Computed values

| crystal | symmetry | case | lab value | functional | least direct gap by G0W0 from r2SCAN [eV] | excess of the least direct gap over the band gap by G0W0 from r2SCAN [eV] |
|---|---|---|---|---|---|---|
| AlN | P63mc | - | AlN (F-43m): smallest direct gap 5.93 eV (film, spectroscopic ellipsometry) | G0W0@r²SCAN | 3.65 | 0.19 |
| γ-GaSe | R3m | start: r²SCAN | band gap 2.1 eV (Photoluminescence) | G0W0@r²SCAN | 2.14 | 0.04 |